First-principles data

We ran AM05 on CdPbSSe (P4/mmm, tetragonal) and found that its volume is 24.3 Å3/atom.
We ran MACE-MPA-0 (machine-learned potential) on famatinite Cu3SbS4 (+1.5% biaxial strain in the (001) plane) and found that its E_strained − E_unstrained is 1.589 meV/atom and its average of the two in-plane principal stresses (tension taken as positive) is 0.854 GPa.
We ran CHGNet 0.3.0 (machine-learned potential) on AlV4C3 MAX phase (+3% biaxial strain in the (0001) plane) and found that its volume is 10.9 Å3/atom.
When Cu4Ni (R-3m, rhombohedral) (+2.4% shear strain between [1-100] and [0001]) is calculated with MACE-MPA-0 (machine-learned potential), the E_strained − E_unstrained is 0.917 meV/atom and the σ_shear is 1.023 GPa.
When ordered Zr0.5Hf0.5O2 (P4/mmm, tetragonal) (on the lattice of ZrTiO4) is calculated with HSE06 hybrid DFT, the calculated energy band gap is 5.16 eV.
When 1T-SnSe2 (P-3m1) (at 2 GPa) is calculated with PBE+D3(BJ), the volume strain εV is -5.232 %.
We ran r2SCAN meta-GGA on Zn3Cd2S3Se2 (R3m, rhombohedral) (-3% uniaxial strain along [0001]) and found that its lattice parameter a is 4.056 Å, its cell length c is 48.12 Å, its density ρ is 4.906 g/cm^3, its average nearest-neighbor distance is 2.376 Å, its shortest Cd–X distance (X in the first shell) is 2.502 Å and its maximum first-shell Cd–neighbour separation r_max is 2.618 Å.
We ran HSE06 hybrid DFT on TaSbO5 (Cmmm, orthorhombic) and found that its calculated Eg^dir is 2.253 eV.
When rhodochrosite (MnCO3) is calculated with SCAN (remark: not the ground state), the volume is 10.1 Å3/atom. As measured, it has a volume of 10.29 Å³/atom (295 K, diffraction).
When ordered WSe1.75S0.25 (Cm, monoclinic) (+1.5% shear strain between [001] and [010]) is calculated with GFN1-xTB (tight binding), the hole effective mass (harmonic mean over directions) is 1.162 m0.
When Zr2Hf3C2N3 (Cm, monoclinic) (+1.5% biaxial strain in the (100) plane) is calculated with PET-OMAD-S (machine-learned potential), the E_strained − E_unstrained is 7.650 meV/atom and the average of the two in-plane principal stresses (tension taken as positive) is 6.758 GPa.
When Al2Ga3InP2As4 (P1, triclinic) (P1 order with 43% unlike pairs) is calculated with DFT (PBEsol), the formation energy per atom is -0.35 eV per atom.
We ran DFT (PBEsol) on a 2D sheet of NiClI (+0.5% biaxial strain in its plane) (remark: doubtful) and found that its electron affinity (EA) is 5.87 eV.
We ran DFT (PBE) on Nb2O5 (I4/mmm) and found that its calculated energy band gap is 1.06 eV. Experimentally, Nb2O5 (phase not stated) has a band gap of 3.4 eV (approximate).
We ran EDIP (force field) on 33R-SiC (R3m) (-2% uniaxial strain along [1-100]) and found that its volume is 10.3 Å3/atom. Measurements on unstrained SiC (P3m1) find a volume of 10.34 Å³/atom (diffraction).
When Co4GePt (P-6m2) (on the lattice of Co4GeSi) is calculated with DFT (PBE), the net magnetization is 0.81 μB per atom.